Calculations on V3Mo2 (space group R-3m) with WC yield a density of states within about 0.2 eV of the Fermi level of 0.856 states/eV per atom.

Calculations on Sc4RhGa3(110) surface (space group P4/mmm) (film thickness 11.6 Å) with optB88-vdW yield a work function of 4.19 eV.

Calculations on beta-FeSi2 with DFT-HSE06 yield a lattice constant a of 9.779 Å, a lattice constant b of 7.651 Å and a lattice constant c of 7.727 Å. As measured, it has a = 9.877, b = 7.814, c = 7.83 Å (beta, orthorhombic, Cmce setting, powder XRD, on the paper's own axes).

Calculations on Al-site Fe in ZnAl2O4 spinel (space group Fd-3m) (on 1 of 16 sublattice sites) with DFT-r2SCAN yield a net spin moment of the cell of 5 μB and a largest spin moment on one atom of 4.062 μB.

Calculations on Ti5Cu (space group Cmmm) with SevenNet-0 (machine-learned potential) yield a formation energy of -0.05 eV per atom.

Calculations on NaNiO2(100) surface (space group Pmmn) (film thickness 4.2 Å) with DFT-HSE06 (remark: doubtful: it includes the strain energy of another functional's geometry) yield a surface energy of 1.21 J/m².

With DFT-r2SCAN, we obtain for Na2TlInS4 (space group P2/m) a lattice constant a of 6.712 Å, a lattice constant b of 3.869 Å and a lattice constant c of 7.023 Å.

Calculations on In3AsS2 (space group Immm) with DFT-PBEsol yield a volume of 21.9 Å³ per atom.

Calculations on W2MoS4Te2 (space group Cm) with PET-OMat-S+D3(BJ) (machine-learned potential) (remark: without LO-TO splitting) yield a highest zone-center phonon frequency of 416 cm⁻¹.

With DFT-r2SCAN, we obtain for RuPdGa2(110) surface (space group P4/mmm) (film thickness 10.8 Å) a surface energy of 1.42 J/m².

With PET-MAD-S 1.6 (machine-learned potential), we obtain for neutral antisite Si on the Ta sublattice (9-fold site) in Ta2Si (space group Pnma) (supercell of 24 atoms, under silicon-rich conditions) a formation energy of 1.55 eV.

With DFT-PBEsol, we obtain for BeCuS2 (space group P-4m2) a density of states within about 0.4 eV of the Fermi level of 0.469 states/eV per atom.